According to py-sc-fermi, on r2SCAN's energies with HSE06's band edges, cubic pyrochlore Y2Ge2O7 has a Fermi level at 700 K, above the valence-band top of 1.47 eV and a log10 of the free holes per cm³ at 700 K of 10.9. At the r²SCAN level, K16Na16ThO3(TeO3)15 (P3, #143) (ISPIN = 1) shows a volume of 18.0 Å³/atom. According to r²SCAN, Nd4CuTe3 (Cmmm, #65) has a formation energy of -1.28 eV/atom. According to r²SCAN, Cr3GeN (P-42_1m, #113) has a computed band gap of 0.00 eV. At the r2SCAN+rVV10 level, ordered CdTe0.5S0.5 (R3m, #160) shows a volume of 29.6 Å³/atom. At the r²SCAN level, the (101) surface of TbNb2Al4 (I4/mmm, #139) shows a work function of 4.50 eV. According to r²SCAN, ScHfSi2 (Amm2, #38) has a mean energy of a set of vacancies of 2.23 eV. At the the study of adsorption in HSE06 (starting from r2SCAN+rVV10's structures) level, the (10-1) surface of In2ZrSe3 (P2_1/m, #11) shows an adsorption energy of S by HSE06 of 0.08 eV. According to r²SCAN, the (001) surface of CaTmIn6 (P4/mmm, #123) (remark: on the CaIn side of (001), nearest to In) has a barrier to splitting adsorbed H2 in r2SCAN of 0.62 eV, a barrier to splitting gaseous H2 in r2SCAN of 0.526 eV, an energy of H2's fragments side by side in r2SCAN of 0.30 eV and a transition-state energy for splitting H2 in r2SCAN of 0.53 eV. At the r²SCAN level, the (10-10) surface of Hf3GeC2 (P6_3/mmc, #194) shows a work function of 3.81 eV. According to r²SCAN, the (150) surface of TiGeSi (Cmcm) has a surface energy of 1.32 J/m2. At the r2SCAN+rVV10 level, the (101) surface of K2TeBr2Cl4 (I4/m, #87) shows a surface energy of 0.14 J/m2. According to r²SCAN, the (010) surface of CdBeSe2 (Pna2_1, #33) has an ionization energy of 6.13 eV. At the an estimate of Ce³⁺'s light (PBEsol ΔSCF and a learned potential's force constants) level, SrGd2O4 (Pnma) shows an estimated Stokes shift of Ce³⁺ of 0.28 eV and an estimated width of each of Ce³⁺'s two emission bands at 300 K of 224 meV. At the r²SCAN level, La2IrCu3 (R-3m, #166) shows a density of 10.04 g/cm³, an energy above competing phases of 106 meV/atom, a cohesive energy of 4.72 eV/atom and a states at Fermi level of 0.66 per eV per atom. At the r2SCAN+rVV10 level, Cs2CaSe2 (Ibam, #72) shows a bulk modulus of 19 GPa. At the RPBE level, the (0001) surface of Pd3Tl2S2 (R-3m, #166) (remark: relaxed again to a volume 10% larger than its try's) shows an adsorption energy of H by RPBE of 0.25 eV, an adsorption energy of OH by RPBE of 0.81 eV and an adsorption energy of H less that of OH by RPBE of -0.56 eV. At the r²SCAN level, Mg3SeS2 (Cc, #9) shows a binding energy of a hydrogen-like donor of 95.9 meV, an orbital radius of a hydrogen-like donor of 11.7 Å and a static permittivity that screens a point charge of 6.4. Experimentally, Sc2Si2O7 (C2/m) has a refractive index of 1.809 (thortveitite, single crystal, at 589 nm, greatest principal value). According to r2SCAN, of the electrons alone, at long wavelengths, thortveitite (Sc2Si2O7) (C2/m) has a birefringence of 0.077 and a refractive index of 1.826. At the r2SCAN+rVV10 level, the (010) surface of alpha-Bi2O3 shows a semilocal electron affinity of 2.56 eV and a semilocal ionisation energy of 5.20 eV. According to r²SCAN, the (010) surface of Rh2SnAs (P2_1/c, #14) has a surface energy of 1.25 J/m2. Experimentally, Bi2O2(TeO3) (Aem2) has a band gap of 3.21 eV. At the G0W0 with spin-orbit coupling level, smirnite (Bi2O2(TeO3)) shows a computed band gap of 3.53 eV. According to r²SCAN, the (21-30) surface of Hf6PtBi2 (P-62m, #189) has a surface energy of 1.55 J/m2. At the r²SCAN level, Pr2Ni2Sn (Immm) shows a volume of 21.8 Å³/atom.